Calculated properties

crystal & symmetry & case & theory & remark & result & experiment \\
\hline
orthorhombic CeNiPb & Pnma, No. 62 & - & r2SCAN meta-GGA & - & crystallographic density Dx 9.90 g/cm^3; decomposition energy ΔEd (compound minus competing phases) 56 meV/atom; cohesive energy Ec 4.27 eV atom⁻¹; electronic DOS g(EF) 0.97 per eV per atom & - \\
triclinic Ba7ScW8O32 & P1, No. 1 & - & B3LYP & - & calculated VBM–CBM gap 1.69 eV & - \\
orthorhombic AgHg2BS4 & Pmn21, No. 31 & - & r2SCAN meta-GGA & - & ΔHf -0.28 eV atom⁻¹ & - \\
NaScHfO4 & Pmc21 & - & r²SCAN+rVV10, averaged at 300 K & - & average effective mass of holes 1.95 m₀ & - \\
rhombohedral MgZr30Sn18Si5 & R-3m, No. 166 & - & r2SCAN meta-GGA & - & ΔHf -0.73 eV atom⁻¹ & - \\
Chevrel-phase SmMo6S8 & - & - & r2SCAN meta-GGA & - & crystallographic density Dx 5.91 g/cm^3; decomposition energy ΔEd (compound minus competing phases) -42 meV/atom; electronic DOS g(EF) 0.38 per eV per atom & - \\
RbGd2AgS4 & Cmcm & - & r²SCAN+rVV10 & - & crystallographic density Dx 5.32 g/cm^3; decomposition energy ΔEd (compound minus competing phases) 13 meV/atom; cohesive energy Ec 4.94 eV atom⁻¹ & - \\
tetragonal Rh2FeSn & I4/mmm, No. 139 & (100) slab & r2SCAN meta-GGA & - & electron work function 4.46 eV & - \\
Y5Ge3N & P63/mcm & (11-22) surface & r²SCAN+rVV10 & - & electron work function 3.31 eV & - \\
Ca4TbO(BO3)3 & Cm & - & HSE06 hybrid DFT & 4f levels left out & calculated VBM–CBM gap 6.23 eV & - \\
orthorhombic Ca2LaSi4 & Immm, No. 71 & - & r2SCAN meta-GGA & - & B0 69 GPa & - \\
Sr3CaMg8(PO4)8 & P-3 & - & PBE0 & - & calculated VBM–CBM gap 7.43 eV & - \\
orthorhombic LuMnRu & Imma, No. 74 & (101) slab & RPBE & on (101), C next to Lu and Mn, O to Lu, at a higher saddle than the lowest, with the bond at 1.28 Å & DFT-RPBE transition state energy for dissociative chemisorption of CO -1.30 eV & - \\
monoclinic Co3AlSi5 & C2/c, No. 15 & - & r2SCAN meta-GGA & - & shear elastic modulus 62 GPa; Young's modulus E 167 GPa & - \\
hexagonal LaNi2Ga3 & P6/mmm, No. 191 & - & r2SCAN meta-GGA & - & B0 115 GPa & - \\
monoclinic Sc3SiTe2 & C2/m, No. 12 & - & r2SCAN meta-GGA & - & crystallographic density Dx 4.83 g/cm^3; decomposition energy ΔEd (compound minus competing phases) 3 meV/atom; cohesive energy Ec 4.74 eV atom⁻¹; electronic DOS g(EF) 0.43 per eV per atom & - \\
tetragonal Nb3Ge2 & P4/mbm, No. 127 & - & r2SCAN meta-GGA & - & net spin moment 0.00 μ_B/atom & - \\
tetragonal AuBe4Cd3Sn8P16 & I-4, No. 82 & - & r2SCAN meta-GGA & - & B0 73 GPa & - \\
wurtzite zinc selenide & P63mc, No. 186 & - & r2SCAN meta-GGA & - & crystallographic density Dx 5.27 g/cm^3; decomposition energy ΔEd (compound minus competing phases) -523 meV/atom; cohesive energy Ec 2.85 eV atom⁻¹ & density 5.266 g/cm³ (wurtzite); ZnSe (F-43m): cohesive energy 2.585 eV per atom (atomization energy per formula unit) \\
orthorhombic Ta6W5Ir & Immm, No. 71 & - & r2SCAN meta-GGA & - & net spin moment 0.00 μ_B/atom & - \\
orthorhombic Ho2IrGe & Amm2, No. 38 & - & r2SCAN meta-GGA & 4f moments left out & net spin moment 0.00 μ_B/atom & - \\
tetragonal Ca2LaSnN & P4/mmm, No. 123 & (100) slab & r²SCAN+rVV10 & - & surface energy γ 1.20 J/m² & - \\
Au2O(SeO3)2 & Pba2 & - & r²SCAN+rVV10 & - & mean atomic volume 14.3 Å3/atom & volume 14.18 Å³/atom (diffraction) \\
cubic magnesium stannide & - & - & r2SCAN meta-GGA & - & mean atomic volume 25.7 Å3/atom & volume 25.73 Å³/atom (diffraction) \\
cubic LaGdAl4 & F-43m, No. 216 & (331) slab & r2SCAN meta-GGA & - & surface energy γ 1.23 J/m² & - \\
tetragonal Ir5Pt & P4/mmm, No. 123 & - & r2SCAN meta-GGA & - & ΔHf 0.03 eV atom⁻¹ & - \\
monoclinic tritin tetroxide & P21/c, No. 14 & (100) slab & r²SCAN+rVV10 & - & ionization potential 5.31 eV & - \\
NdFeO3 & Pnma & - & HSE06 hybrid DFT & 4f levels left out & calculated VBM–CBM gap 3.63 eV & optical gap 2.06 eV (orthorhombic) \\
hexagonal Li4PtIn & P6/mmm, No. 191 & V_Pt⁰, Pt-rich regime & r2SCAN meta-GGA & - & formation energy E_f 2.45 eV & - \\
cryolite-type sodium hexafluorochromate(III) & - & - & HSE06 hybrid DFT & - & calculated minimum vertical gap between the valence and conduction bands 6.02 eV & - \\
monoclinic Hf4Zn2O & C2/m, No. 12 & - & r2SCAN meta-GGA & - & B0 148 GPa & - \\
monoclinic Y3CoAl3 & C2/m, No. 12 & - & r2SCAN meta-GGA & - & net spin moment 0.00 μ_B/atom & - \\